1. gray tin (tin): rev-vdW-DF2 V/N 37.4 Å³ per atom; vs measured: volume 34.19 Å³/atom (diffraction)
2. tantalum tin lead sulfide (Ta₂SnPbS₄) [P-6m2]: PET-MAD-S 1.6 (machine-learned potential) V/N 21.6 Å³ per atom
3. TlSe-type thallium indium disulfide: WC V/N 24.5 Å³ per atom; vs measured: TlInS2 (P63/mmc): volume 23.63 Å³/atom (diffraction)
4. ruthenium cobalt silicide (RuCoSi₄) [P4/mmm]: GGA-PBEsol V/N 13.6 Å³ per atom
5. MnFe2Co [C2/m], -3.6% uniaxial strain along [100]: GGA-PBE V/N 11.2 Å³ per atom
6. ordered PbHf₀.₅Ti₀.₅O₃ [I4mm]: MACE-MPA-0+D3(BJ) (machine-learned potential) V/N 13.4 Å³ per atom
7. FeTe (iron telluride) [Cmcm]: GGA-PBEsol V/N 16.7 Å³ per atom; vs measured: FeTe (P63/mmc): volume 17.67 Å³/atom (diffraction)
8. WCrGe₂Si₂ [Amm2], +2% biaxial strain in the (100) plane: r²SCAN V/N 14.0 Å³ per atom
9. tantalum tungsten selenide (TaWSe₄) [P-6m2]: PBE+D3(BJ) V/N 20.6 Å³ per atom
10. B2 AuZn [Pm-3m]: PET-MAD-S 1.6 (machine-learned potential) V/N 15.6 Å³ per atom; vs measured: volume 15.58 Å³/atom (diffraction)
11. Zr-W-Zn compound Zr₃W₃Zn₄ [Amm2]: GGA-PBE V/N 17.2 Å³ per atom
12. WTiS2Se2 [P3m1]: r2SCAN+rVV10 V/N 20.0 Å³ per atom
13. tantalum aluminum carbide (Ta₃AlC₂) [P6₃/mmc], -1.2% biaxial strain in the (10-10) plane: GGA-PBE V/N 13.1 Å³ per atom; vs measured: unstrained Ta3AlC2 (P63/mmc): volume 13.32 Å³/atom (293 K, diffraction)
14. Ni2ZnTi [Fm-3m]: LDA V/N 11.8 Å³ per atom
15. Ga4SeS3 [P3m1]: PET-MAD-S 1.6+D3(BJ) (machine-learned potential) V/N 22.1 Å³ per atom
16. ordered Sn₀.₅Ge₀.₅ [P6₃mc]: r²SCAN V/N 28.7 Å³ per atom
17. sodium lithium cobalt oxide (Na₂LiCo₃O₆) [C2/m], -3% biaxial strain in the (001) plane: PET-OMat-S (machine-learned potential) V/N 8.9 Å³ per atom
18. Br₂Cl₃F₃ [Cm], +1.5% biaxial strain in the (001) plane: PBE+D3(BJ) V/N 23.8 Å³ per atom
19. ordered Zn₁.₅Cd₀.₅SnO₄ [Pm]: GGA-PBEsol V/N 12.0 Å³ per atom
20. SiC [P63/mmc]: CHGNet 0.3.0 (machine-learned potential) V/N 8.4 Å³ per atom; vs measured: SiC (R3m): volume 10.35 Å³/atom (diffraction)
21. indium aluminum nitride (In₅AlN₆) [P-4m2]: GGA-PBEsol V/N 14.6 Å³ per atom
22. YSc4N5 [C2/m], -2% biaxial strain in the (001) plane: PET-OMat-S (machine-learned potential) V/N 11.8 Å³ per atom
23. nickel cadmium aluminum arsenide (Ni₃Cd₃AlAs) [Pmm2]: GGA-PBE V/N 16.2 Å³ per atom
24. zirconium titanium nitride (Zr₃Ti₄N₇) [C2/m], +0.8% uniaxial strain along [001]: PET-OMAD-S (machine-learned potential) V/N 10.5 Å³ per atom
25. Mn-Fe-Ni compound MnFe₂Ni₃ [Pmmm], -3.6% biaxial strain in the (100) plane: MEAM (force field) V/N 11.1 Å³ per atom
26. eta2-AlCu [C2/m], +4.5% uniaxial strain along [001]: EAM (force field) V/N 13.6 Å³ per atom; vs measured: unstrained AlCu (C2/m): volume 14.03 Å³/atom (diffraction)
27. ordered ZnS₀.₅Se₀.₅ [P-4m2], +2.25% biaxial strain in the (001) plane: Stillinger-Weber (force field) V/N 21.9 Å³ per atom
28. 2H-Si₀.₅Ge₀.₅, +1.6% biaxial strain in the (10-10) plane: GFN1-xTB (tight binding) V/N 23.7 Å³ per atom
29. ordered Sr₀.₅Ca₀.₅TiO₃ [I-42m], +0.5% uniaxial strain along [110]: GGA-PBE V/N 11.9 Å³ per atom
30. Al2TeSe [P-6m2]: PET-MAD-S 1.6+D3(BJ) (machine-learned potential) V/N 27.9 Å³ per atom
31. indium gallium aluminum nitride (InGa₃Al₂N₆) [Cm]: PET-MAD-S 1.6 (machine-learned potential) V/N 11.7 Å³ per atom
32. strontium lead ruthenium oxide (SrPbRu₂O₆) [Fm-3m]: PET-OMat-S (machine-learned potential) V/N 12.6 Å³ per atom